Computed values

We ran DFT-PBEsol on a (1 1 0)-oriented surface of orthorhombic HfPtSi (space group Pnma) (6.7 Å film) and found that its calculated band gap is 0.00 eV. We ran PET-OMat-S (machine-learned potential) on a (0 0 1)-oriented surface of monoclinic ordered Na0.5Li0.5VO3 (space group C2/c) (5.4 Å film) and found that its γ_surf is 0.36 J/m^2. When a (1 1 0)-oriented surface of tetragonal ordered PbTe0.5S0.5 (space group P4/mmm) (6.3 Å film) is calculated with HSE03, the calculated band gap is 1.15 eV. Measurements on Co (Fm-3m) find a volume of 11.17 Å³/atom (diffraction). We ran DFT (LDA) on β-Co and found that its average volume per atom is 10.1 Å3/atom. We ran DFT-PBEsol on trigonal Ru2WN3 (space group P3m1) and found that its DOS within ~0.4 eV of EF is 0.599 states/eV per atom. When a (11-20)-oriented surface of hexagonal MoP (space group P-6m2) (9.7 Å film) is calculated with rev-vdW-DF2, the WF is 4.89 eV. We ran DFT (LDA) on TiWO5 (space group Pmn21) and found that its me* is 0.79 m_0. When a sheet of Bi2Sb2TeSe5 is calculated with DFT-HSE06 (remark: doubtful: it includes the strain energy of another functional's geometry), the alloy formation energy referenced to the corresponding BiSbTe3 and BiSbSe3 sheets is 20.96 meV atom⁻¹. When the (110) surface of MnFePtCo (space group P4mm) (6.1 Å film) is calculated with DFT-PBE, the WF is 4.76 eV. When Sr2CuO2Br2 (space group I4/mmm) is calculated with DFT-PBE, the DOS within ~0.2 eV of EF is 0.125 states/eV per atom. Experiment gives W0.5Mo0.5SSe (alloy, P63/mmc) an optical gap of 1.74 eV (nanostructure, UV-Vis absorbance). When a sheet of monoclinic ordered W0.5Mo0.5SSe (space group Cm) (2 layers) is calculated with PBE+D3(BJ), the calculated band gap is 1.25 eV. We ran DFT-r2SCAN on N substituting for C (next to 4 Si) in WSiC2 (space group P3m1) (1 in 16) and found that its substitutional energy is -1.34 eV. We ran DFT-PBEsol on a (1 1 0)-oriented surface of zinc blende InBi (14.2 Å film) (remark: doubtful) and found that its DOS within ~0.2 eV of EF is 0.042 states/eV per atom. When a (0001)-oriented surface of hcp K (11.7 Å film) is calculated with DFT-PBE, the slab thickness between the outermost nuclei is 7.617 Å. When Ga_Si (site 3 of 3) in orthorhombic Ti3MoSi3Ge (space group Pmm2) (under -2.4% of biaxial strain in the (001) plane (on the ordered crystal's own axes), 8.33% Ga) is calculated with DFT-PBE, the DOS within ~0.4 eV of EF is 0.639 states/eV per atom. We ran SevenNet-0 (machine-learned potential) on a neutral Si vacancy in Rh3Si2 (space group P-3m1) (under -1% of biaxial strain in the (0001) plane, 30-atom cell, Si-rich) and found that its E_form is 2.82 eV. When B_C (next to 2 Ta and 4 W) in orthorhombic TaW3C4 (space group Pmm2) (1 in 16) is calculated with r2SCAN+rVV10, the DOS within ~0.4 eV of EF is 0.369 states/eV per atom. When Au_Cu (site 3 of 3) in orthorhombic Pd3Cu3In2 (space group Pmm2) (8.33% Au) is calculated with DFT-r2SCAN, the unit-cell parameter a is 3.806 Å, the cell length b is 4.020 Å, the c lattice constant is 7.947 Å, the average nearest-neighbor distance at the 12-coordinate dopant site is 2.759 Å and the per-atom volume change ΔV/V0 is 1.322 %. As measured, PtSi (Pnma) has a formation enthalpy of -120 kJ/mol (298.15 K). When orthorhombic PtSi (space group Pnma) is calculated with PW91, the formation energy per atom is -0.63 eV/atom. When a (0 0 1)-oriented surface of B20 MnSi (space group P213) (9.0 Å film) is calculated with DFT (LDA), the DOS within ~0.2 eV of EF is 0.653 states/eV per atom, the spin polarization P close to the Fermi level is -31.10 % and the highest spin moment of any atom is 2.771 μ_B. We ran DFT-PBEsol on a (0 1 0)-oriented surface of monoclinic ordered Sn0.4Ge0.6Se0.2Te0.8 (space group Cm) (8.5 Å film) (remark: doubtful: the k-mesh, or the interpolation on it, may be too coarse) and found that its EA is 4.07 eV. Experiment gives the (111) surface of Nb (Im-3m) a work function of 4.37 eV (single crystal, (111) face, recommended from several methods). When a (1 1 1)-oriented surface of Nb (5.6 Å film) is calculated with DFT-PBEsol, the WF is 3.72 eV. When monoclinic Ga2Al2GeO8 (space group C2/m) is calculated with DFT-PBE, the me* is 0.34 m_0. We ran DFT-PBEsol on Sb_Mo in rhombohedral MoRe3S4Te4 (space group R3m) (1 in 4) and found that its substitutional energy is 3.03 eV.